First-principles data

| compound | symmetry | case | functional | remark | net spin moment [μB/atom] | expt. |
|---|---|---|---|---|---|---|
| Heusler Co₂MnGa | #225 | - | r2SCAN+SOC | - | 1.09 | saturation moment per atom 1 μB (L21 full Heusler, single crystal, SQUID magnetometry) |
| InGa₃VSb₅ | #160 | - | TASK | - | 0.21 | - |
| Mn3CdTe4 | P-43m | - | HSE06 hybrid DFT | not the ground state | 1.88 | - |
| MnPt₅ | #65 | - | vdW-DF-C09 | - | 0.75 | - |
| CrCu₃ | #221 | - | WC | - | 0.00 | - |
| InNi₂Sn | #123 | fixed PdNi₂Sn cell | GGA-PBEsol | - | 0.00 | - |
| K₂GaCoO₄ | #6 | fixed K₂AuCoO₄ cell | r2SCAN+rVV10 | - | 0.00 | - |
| ordered MnCo₂In₁.₅Ga₁.₅ | #139 | - | HSE06 hybrid DFT | - | 1.23 | - |
| ilmenite-type TiNiO₃ | - | - | HSE06 hybrid DFT | not the ground state | 0.40 | saturation moment per atom 0.446 μB (in a saturating field, 1.5 K, pulsed-field magnetisation) |
| ordered Hf₀.₅Ti₀.₅Fe₅ | #12 | - | GGA-PBEsol | doubtful: it relaxed to a cell whose proportions differ from the given one's by over 8% | 1.59 | - |
| BaSrRhNiO₆ | #216 | - | rMGGAC | - | 0.49 | - |
| MnSbO₂I | #11 | fixed CdSbO₂I cell | r2SCAN0 | - | 1.00 | - |
| alpha-Sr2VO4 | I4/mmm | - | AM05 | - | 0.12 | - |
| Y₃Co₂Ga | #123 | biaxially strained by -1.5% in the (001) plane | r2SCAN meta-GGA | doubtful | 0.22 | - |
| BaSr₂NiO₄ | #15 | at 5 GPa | HSE06 hybrid DFT | - | 0.25 | - |
| Fe₉Ge | #12 | at 5 GPa | GGA-PBEsol | - | 1.84 | - |
| MnGaP₂O₈ | #5 | - | r2SCAN+rVV10 | - | 0.33 | - |
| Cs₂FeGeTe₄ | #121 | - | HSE06 hybrid DFT | - | 0.50 | - |
| RbCrS₂ | #160 | biaxially strained by -2% in the (10-10) plane | HSE06 hybrid DFT | - | 0.75 | - |
| VNiC | P-62m | - | LDA (VWN) | - | 0.00 | - |
| Mg₂CoZn₂Cd | #12 | - | DFT-LDA | - | 0.00 | - |
| VTe₂ (vanadium(IV) telluride) | #160 | - | HSE06 hybrid DFT | - | 0.33 | - |
| infinite-layer LaNiO₂ | - | - | GGA-PBEsol | - | 0.00 | - |
| TaCo₅ | #65 | - | DFT-LDA | - | 0.74 | - |
| Mn3ZnC | Pm-3m | - | vdW-DF-C09 | - | 1.44 | saturation moment per atom 0.942 μB (cubic perovskite, ferromagnetic cubic phase, extrapolated from 231 K) |
| magnetite (ferrosoferric oxide) | #227 | uniaxially strained by +3% along [001] | GGA-PBEsol | - | 0.86 | unstrained Fe3O4 (magnetite, Fd-3m): saturation moment per atom 0.586 μB (0 K) |
| Fe2Ta2TeSe5 | Pm | - | rVV10 | not the ground state | 0.34 | - |
| CeScSi | #139 | biaxially strained by -1% in the (001) plane | GGA-PBEsol | - | 0.32 | - |
| FeMn₄ | #87 | at 12 GPa | HISS | - | 0.00 | - |
| VFeRhPt | #47 | - | TM | doubtful | 0.43 | - |
| CeAgGe | #186 | - | HISS | - | 0.34 | - |
| FeNiP | #189 | applied [11-20]–[0001] shear of +5.4% | HSE06 hybrid DFT | - | 0.99 | - |